Calculated properties

Calculations on Sn3O2I2 [C2/m] with r2SCAN+rVV10 yield a formation energy of -0.89 eV/atom.
Calculations on Ga3PAs2 [I4/mmm, #139] with PBEsol yield a density of states within about 0.2 eV of the Fermi energy of 0.495 states/eV per atom, a G_H of 19.95 GPa, a Hill-averaged Young's modulus of 55.62 GPa, a c11 of 115.5 GPa, a c12 of 101.7 GPa and a c13 of 48.41 GPa.
With vdW-DF3-opt2, we obtain for Ti2CoAl2 [I4mm, #107] a density of states within about 0.4 eV of the Fermi energy of 0.815 states/eV per atom.
Calculations on SiGe3O8 [P-4, #81] (under biaxial strain of +2.4% in the (001) plane) with MACE-MPA-0 (machine-learned potential) yield a volume of 17.2 Å^3/atom.
With PBEsol, we obtain for InGa2PAs2 [I-4m2, #119] (remark: doubtful) a lattice thermal conductivity κ_L along c at 300 K of 14.20 W/m·K.
Calculations on Ti [Fddd, #70] with HSE06 yield a calculated band gap E_g of 0.00 eV. Experiment gives Ti (P63/mmc) a band gap of 0 eV (a metal, no gap).
Calculations on PdNiCl6 [R-3, #148] with PBEsol+DMFT (remark: not the ground state) yield a calculated band gap E_g of 1.16 eV.
Calculations on AgZnVS3O [P1, #1] with PBEsol (remark: doubtful) yield an average ε_∞ of 8.066 and a long-wavelength index of refraction (isotropic average) of 2.840.
Calculations on NaBeP [P6_3/mmc, #194] with HSE06 yield a calculated band gap E_g of 2.20 eV.
With EAM (force field), we obtain for Co4Ti3Ni [Im-3m, #229] a volume of 13.4 Å^3/atom.
Calculations on Cu2SnTe3 [Imm2, #44] (under an applied pressure of 3 GPa) with optB86b-vdW yield a density of states within about 0.2 eV of the Fermi energy of 0.115 states/eV per atom.
Calculations on Rb2VCl3F [Immm, #71] (+1.6% uniaxial deformation along [001]) with PBEsol (remark: not the ground state) yield a maximum spin magnetic moment on a single atom of 2.315 μ_B, an E_strain of 0.831 meV/atom and a uniaxial stress (+ tensile, − compressive) of 0.653 GPa.
Calculations on In3PO7 [R3m, #160] with r2SCAN+rVV10 yield an electron band mass of 0.31 m_e.
Calculations on Rb2HOBr [P2_1/m, #11] (+0.5% uniaxial deformation along [001]) with PBEsol yield an E_strain of 0.046 meV/atom and a uniaxial stress (+ tensile, − compressive) of 0.116 GPa.
Calculations on NaLi2Zr3Rh3Sn3 [Imm2, #44] with HISS (remark: without LO-TO splitting) yield a highest-frequency Γ mode without LO–TO splitting of 410 cm⁻¹.
Calculations on K2MgSnS4 [I-42m, #121] with MACE-MPA-0 (machine-learned potential) (remark: without LO-TO splitting) yield a highest-frequency Γ mode without LO–TO splitting of 342 cm⁻¹.
With HSE12s, we obtain for Cu2CdGeSSe3 [Cm, #8] (under an applied pressure of 3 GPa) a calculated band gap E_g of 1.37 eV.
Calculations on TaW2MoSi8 [Pmmm, #47] with rMS-RPBEl yield a density of states within about 0.4 eV of the Fermi energy of 0.210 states/eV per atom.
With TASK, we obtain for CsCd2 [Imma, #74] a density of states within about 0.2 eV of the Fermi energy of 0.614 states/eV per atom.
Calculations on LaEr2Al [P4/mmm, #123] with PBEsol yield an average Fermi velocity of 0.850 10⁵ m/s, a near-E_F spin polarization of -73.42 % and a maximum spin magnetic moment on a single atom of 2.503 μ_B.
Calculations on CuNb2Sb3 [P-4m2] (+0.75% uniaxial strain along [001]) with r2SCAN yield a density of states within about 0.2 eV of the Fermi energy of 0.557 states/eV per atom, an E_strain of 0.683 meV/atom and a uniaxial stress (+ tensile, − compressive) of 1.371 GPa.
With MS2, we obtain for CaAg2AlS4 [I-42m, #121] (remark: doubtful: the average over energy may be far from the value at the Fermi level itself, and can even change the other way) a density of states within about 0.2 eV of the Fermi energy of 0.315 states/eV per atom.
Calculations on Pt2AgZn [P4/mmm, #123] with PBEsol (remark: doubtful) yield an average Fermi velocity of 9.202 10⁵ m/s.
Calculations on Mg5GaSn [P4/mmm, #123] with HSE06 yield a K_0 of 45 GPa.
With HSE06, we obtain for Y4AsBiSb2 [Cmmm, #65] (under biaxial strain of -3.6% in the (001) plane, other dimensions fixed) (remark: without LO-TO splitting) a highest-frequency Γ mode without LO–TO splitting of 219 cm⁻¹.
With AM05, we obtain for MgLaScIn [F-43m, #216] a density of states within about 0.2 eV of the Fermi energy of 0.798 states/eV per atom and an average Fermi velocity of 2.586 10⁵ m/s.
Calculations on InAlS2 [Cm, #8] with rVV10 yield an electron band mass of 0.27 m_e.
With PBEsol, we obtain for CuGaO2 [C2/m, #12] a G_H of 61.53 GPa, a Hill-averaged Young's modulus of 164.4 GPa, a Voigt-Reuss-Hill Poisson ratio ν_VRH of 0.336, a polycrystalline longitudinal sound velocity of 6.300 km s⁻¹, a transverse sound velocity v_t of the polycrystalline aggregate of 3.133 km s⁻¹ and a θ_D^el of 471.4 K.
With PBEsol, we obtain for Nb2Al3 [P4/m, #83] (using the Zr2Al3 cell parameters) a calculated band gap E_g of 0.00 eV.
Calculations on SrAuCuGe2 [I-4m2] (+0.75% biaxial strain in the (001) plane) with HSE06 yield a calculated band gap E_g of 0.00 eV.
With N12, we obtain for pyrite-type SiN2 (-2% uniaxial deformation along [111]) a static dielectric constant ε_0 of 10.9.
Calculations on CoNi3Si8 [Cmmm, #65] with r2SCAN yield a formation energy of -0.40 eV/atom.